Simulation summary

When sodium monouranate (Na2UO4) [I4/mmm, No. 139] is calculated with r2SCAN+D3(BJ) (remark: without LO-TO splitting), the highest zone-center phonon frequency is 745 cm-1. When Au2As [Fm-3m, No. 225] is calculated with r²SCAN (remark: without LO-TO splitting), the highest zone-center phonon frequency is 96 cm-1. When FeV2 [P-3m1, No. 164] is calculated with HSE06 (remark: without LO-TO splitting), the highest zone-center phonon frequency is 328 cm-1. When YTiAu2Ge2 [P3m1] is calculated with PBEsol (remark: without LO-TO splitting), the highest zone-center phonon frequency is 215 cm-1. We ran MACE-MPA-0 (machine-learned potential) on Ir2CaO6 [P-31m, No. 162] (remark: without LO-TO splitting) and found that its highest zone-center phonon frequency is 560 cm-1. When Hf3CO2 [Immm, No. 71] (+1% biaxial strain in the (001) plane) is calculated with r²SCAN (remark: without LO-TO splitting), the highest zone-center phonon frequency is 705 cm-1. We ran PBEsol on PbMg2S3 [P-3m1, No. 164] (+2% biaxial strain in the (0001) plane) (remark: without LO-TO splitting) and found that its highest zone-center phonon frequency is 331 cm-1. When Sc2Te2Se [Cc, No. 9] (+1.5% shear strain between [010] and [001]) is calculated with HSE06 (remark: without LO-TO splitting), the highest zone-center phonon frequency is 281 cm-1. We ran PET-OMat-S (machine-learned potential) on Pt2Mn3 [P4/mmm, No. 123] (-2% uniaxial strain along [100]) (remark: not the ground state; without LO-TO splitting) and found that its highest zone-center phonon frequency is 243 cm-1. When InNiGe [F-43m, No. 216] is calculated with PET-OMat-S (machine-learned potential) (remark: without LO-TO splitting), the highest zone-center phonon frequency is 182 cm-1. We ran r²SCAN on HfBaAs2 [P6_3/mmc, No. 194] (remark: without LO-TO splitting) and found that its highest zone-center phonon frequency is 203 cm-1. When normal spinel magnesium aluminate (-0.8% uniaxial strain along [110]) is calculated with r²SCAN (remark: without LO-TO splitting), the highest zone-center phonon frequency is 778 cm-1. Experimentally, unstrained MgAl2O4 (cubic spinel, Fd-3m) has a highest zone-centre phonon of 768 cm⁻¹ (single crystal, confocal Raman). We ran PBEsol on TiNb3C3 [R3m] (remark: without LO-TO splitting) and found that its highest zone-center phonon frequency is 689 cm-1. We ran HSE06 on Lu2AsBi [R-3m, No. 166] (+2.4% biaxial strain in the (0001) plane, other dimensions held) (remark: without LO-TO splitting) and found that its highest zone-center phonon frequency is 151 cm-1. We ran PBEsol on Ta2Zr4C3 [P3m1] (remark: without LO-TO splitting) and found that its highest zone-center phonon frequency is 601 cm-1. We ran PBEsol on Hf4InN4 [I4/m, No. 87] (remark: without LO-TO splitting) and found that its highest zone-center phonon frequency is 553 cm-1. We ran SevenNet-0 (machine-learned potential) on SnW2Ti [Ama2, No. 40] (remark: without LO-TO splitting) and found that its highest zone-center phonon frequency is 253 cm-1. When Sn2CdMgSb4 [I-4, No. 82] is calculated with PBEsol (remark: without LO-TO splitting), the highest zone-center phonon frequency is 254 cm-1. When Al2PtHf6 [P-62m, No. 189] (at 6 GPa) is calculated with PBEsol (remark: without LO-TO splitting), the highest zone-center phonon frequency is 336 cm-1. When GaCsSe2 [C2, No. 5] is calculated with PET-OMAD-S (machine-learned potential) (remark: without LO-TO splitting), the highest zone-center phonon frequency is 284 cm-1. We ran MACE-MPA-0 (machine-learned potential) on Zn2LuSrSi2 [P-3m1, No. 164] (remark: without LO-TO splitting) and found that its highest zone-center phonon frequency is 298 cm-1. We ran PET-OMat-S (machine-learned potential) on AlInSc2N4 [C2/m, No. 12] (remark: without LO-TO splitting) and found that its highest zone-center phonon frequency is 630 cm-1. When InCu [P6_3/mmc, No. 194] (+1.5% uniaxial strain along [1-100]) is calculated with MACE-MPA-0 (machine-learned potential) (remark: without LO-TO splitting), the highest zone-center phonon frequency is 207 cm-1. When Al2AgAuTi2 [P-6m2, No. 187] is calculated with PBEsol (remark: without LO-TO splitting), the highest zone-center phonon frequency is 321 cm-1.